DFT results

| Compound | Space group | Method | Remark | Atomic volume [Å^3/atom] | lab value |
|---|---|---|---|---|---|
| CaCo2BP | I4mm, no. 107 | DFT-PBEsol | - | 13.0 | - |
| Ag3B (silver boride) | P6322, no. 182 | vdW-DF-cx | - | 15.1 | - |
| NiIn2 | Fm-3m | SCAN | - | 19.2 | - |
| barium diphosphate | C2/m, no. 12 | BEEF-vdW | - | 17.2 | Ba2P2O7 (Pnma): volume 16.33 Å³/atom (298 K, diffraction) |
| zinc-blende MgSe | F-43m | WC | - | 26.2 | - |
| cubic boron arsenide | - | r2SCAN+D3(BJ)-ATM | - | 13.6 | volume 13.63 Å³/atom (diffraction) |
| Ta6GaSi (tantalum gallium silicide) | Pm-3, no. 200 | PET-OMat-S (machine-learned potential) | - | 17.2 | - |
| fluorine | C2/m, no. 12 | r2SCAN+D3(BJ) | doubtful | 14.2 | - |
| Sc-Ag compound ScAg5 | P-62m, no. 189 | SOGGA11 | - | 19.1 | - |
| Sc2CH2 | P-3m1, no. 164 | WC | - | 10.5 | - |
| Hg3SbAs2P3 | Cm, no. 8 | optB88-vdW | - | 27.9 | - |
| calcium magnesium silicide | P4/nmm, no. 129 | DFT (LDA) | - | 22.1 | CaMgSi (Pnma): volume 22.68 Å³/atom (100 K, diffraction) |